Crystal, Space group, experimental value, Method, Volume per atom [A^3/atom]
YPtAl6, P4/mmm, -, r²SCAN, 19
Zr3PdCu2Al3, P-62m, -, r²SCAN, 17
Pd4Pt5, "Immm, orthorhombic", -, r²SCAN, 15
C16H20O, "P21, monoclinic", -, r2SCAN+rVV10, 9
SrCuAu2, "R-3m, rhombohedral", -, r²SCAN, 23
Na3MnTi2S6, "P-1, triclinic", -, r²SCAN, 19
Rb4OBr2, "I4/mmm, tetragonal", volume = 36.52 Å³/atom (diffraction), r2SCAN+rVV10, 35
Na2SrOsO5, "Immm, orthorhombic", -, r²SCAN, 13
FeIrB, Fdd2, -, r²SCAN, 12
NbI3BrCl, P-1, -, r2SCAN+rVV10, 35
Y2InSi2, "P4/mbm, tetragonal", -, r²SCAN, 22
YIr3Si2, "Imma, orthorhombic", -, r²SCAN, 16
Ca5Zn4Ga, "P4/mmm, tetragonal", -, r²SCAN, 24
Cs3TlCa2Br9, P-3m1, -, r2SCAN+rVV10, 37
Zr5Bi3P, "P63/mcm, hexagonal", -, r²SCAN, 22
CaIn2Sb, "I-4m2, tetragonal", -, r2SCAN+rVV10, 26
Ba5Ca4, I4/mmm, -, r²SCAN, 56
Mn2CuGe, P4/mmm, -, r²SCAN, 14
Hf3Au2, I4/mmm, -, r²SCAN, 20
Nb4FeCo, "I422, tetragonal", -, r²SCAN, 16
BaMg6Zn2, "P4/mmm, tetragonal", -, r²SCAN, 24
Sr3Mg7Ag4, C2/m, -, r²SCAN, 26
RbAgGa2Cl8, "P-3, trigonal", -, r2SCAN+rVV10, 26
Ba2Zr2O5, "Imma, orthorhombic", -, r²SCAN, 17
Fe5Sn(PO4)6, "R3, rhombohedral", -, r2SCAN+U, 12
Rb2K3S3, "I4/m, tetragonal", -, r2SCAN+rVV10, 29
Sr3Ga4Sn4, "Immm, orthorhombic", -, r²SCAN, 28
SrScS2, "R-3m, rhombohedral", -, r²SCAN, 22
ordered Zr0.5Ti0.5Fe, "P4/mmm, tetragonal", -, r²SCAN, 15
Mg3Pd4Al, "I4/mmm, tetragonal", -, r²SCAN, 15
Ti3Pd2In2, "R-3m, rhombohedral", -, r²SCAN, 18
Ca2CoWO6, R3, Ca2CoWO6 (P21/c): volume = 11.67 Å³/atom (diffraction), r2SCAN+U, 12